Computed values

| Crystal | Space group | Method | V_RPA [Å³ per atom] | experiment |
|---|---|---|---|---|
| β-LiAg | Pm-3m, No. 221 | the RPA on the volume (on r2SCAN's orbitals) | 15.48 | volume = 15.90 Å³/atom (diffraction) |
| Pd3Pb | Pm-3m | the RPA on the volume (on r2SCAN's orbitals) | 16.54 | volume = 16.16 Å³/atom (diffraction) |